Calculated properties

ScTaReZn (F$\bar{4}$3m, No. 216)
functional: MACE-MPA-0 (machine-learned potential)
atomic volume: 16.4 A^3/atom

cubic zirconium dioxide, at 3 GPa
functional: LDA
atomic volume: 10.5 A^3/atom
experiment: ZrO2 (Fm-3m) at ambient pressure: volume 10.99 Å³/atom (diffraction)

Pb$_{8}$SSe$_{7}$ (Amm2, No. 38)
functional: rev-vdW-DF2
atomic volume: 29.0 A^3/atom

MnCo$_{7}$ (Cmm2, No. 35), +2% [100] uniaxial strain
functional: PBE
atomic volume: 11.1 A^3/atom

TiWO5 (Pm), +1% biaxial strain in the (001) plane
functional: PBEsol
atomic volume: 12.0 A^3/atom

RuCo$_{3}$Si$_{8}$ (R$\bar{3}$m, No. 166), at 7.5 GPa
functional: PBE
atomic volume: 12.9 A^3/atom

WPt (P4/nmm, No. 129)
functional: PET-OMat-S (machine-learned potential)
atomic volume: 15.8 A^3/atom

alpha-Si3N4 (P31c), -2.4% biaxial strain in the (0001) plane
functional: r2SCAN+D3(BJ)-ATM
atomic volume: 10.0 A^3/atom
experiment: unstrained Si3N4 (P31c): volume 10.49 Å³/atom (diffraction)

ZnCdW$_{2}$O$_{8}$ (P2, No. 3), +1.6% [100] uniaxial strain
functional: r2SCAN
atomic volume: 11.9 A^3/atom

LiNa$_{2}$SbI$_{6}$ (P4/m, No. 83)
functional: PBEsol
atomic volume: 37.2 A^3/atom

YIn$_{2}$GaO$_{6}$ (R3, No. 146)
functional: MACE-MPA-0 (machine-learned potential)
atomic volume: 12.7 A^3/atom

Ga$_{4}$PAs$_{3}$ (Pmm2, No. 25)
functional: GFN1-xTB (tight binding)
atomic volume: 23.6 A^3/atom

GaAlN$_{2}$ (P4/mmm, No. 123)
functional: MACE-MPA-0 (machine-learned potential)
atomic volume: 9.1 A^3/atom

YPt$_{2}$Si$_{2}$ (I4/mmm, No. 139)
functional: PET-OMat-S (machine-learned potential)
atomic volume: 17.3 A^3/atom

InGaSe$_{2}$ (R3m, No. 160)
functional: SevenNet-0+D3(BJ) (machine-learned potential)
atomic volume: 27.2 A^3/atom

NiAs-type CrTe (P63/mmc), -1% biaxial strain in the (0001) plane
functional: BLYP
atomic volume: 25.1 A^3/atom
experiment: unstrained CrTe (P63/mmc): volume 21.31 Å³/atom (diffraction)

SrCaSn$_{2}$O$_{6}$ (Pmma, No. 51), ordering with Pmma symmetry, 67% of pairs unlike
functional: rigid-ion Morse (force field)
atomic volume: 12.9 A^3/atom

CsLi3S2 (P-3m1)
functional: PET-OMAD-S (machine-learned potential)
atomic volume: 31.2 A^3/atom

MnFe$_{4}$ (I4/mmm, No. 139), +1% equibiaxial strain in (001)
functional: CHGNet 0.3.0 (machine-learned potential)
remark: doubtful: it relaxed to a cell whose proportions differ from the given one's by over 8%
atomic volume: 10.8 A^3/atom

SnGeSi$_{3}$ (R3m, No. 160), -1% equibiaxial strain in (0001)
functional: PBEsol
atomic volume: 22.8 A^3/atom

Pd$_{2}$Au (Cmcm, No. 63)
functional: PBEsol
atomic volume: 15.3 A^3/atom

CdGePBi (R3m, No. 160)
functional: PBEsol
atomic volume: 24.7 A^3/atom

HfSi5N8 (Pm)
functional: PBE
atomic volume: 11.6 A^3/atom

cubic aluminium phosphide
functional: PBE+D3(BJ)
atomic volume: 20.3 A^3/atom

PbSiO3 (Pm-3m), -1.6% biaxial strain in the (111) plane
functional: PBE
atomic volume: 10.2 A^3/atom
experiment: unstrained PbSiO3 (P2/c): volume 14.79 Å³/atom (diffraction)

pyrite-type platinum diarsenide
functional: SevenNet-0 (machine-learned potential)
atomic volume: 18.5 A^3/atom
experiment: volume 17.70 Å³/atom (diffraction)

Cd$_{4}$MnSe$_{5}$ (R3m, No. 160), at 1 GPa
functional: revPBE
atomic volume: 29.4 A^3/atom

TiPtSi$_{2}$ (Pmmm, No. 47), -1.2% [010] uniaxial strain
functional: PBEsol
atomic volume: 13.9 A^3/atom

CaZn$_{3}$O$_{4}$ (P3m1, No. 156)
functional: PBEsol
atomic volume: 13.1 A^3/atom

ZnAl$_{6}$SiN$_{8}$ (Pm, No. 6)
functional: MACE-MPA-0+D3(BJ) (machine-learned potential)
atomic volume: 10.5 A^3/atom

BTaC2 (P63mc)
functional: PBE
atomic volume: 10.5 A^3/atom

Ni$_{6}$SbSe$_{2}$ (I4mm, No. 107)
functional: r2SCAN
atomic volume: 13.9 A^3/atom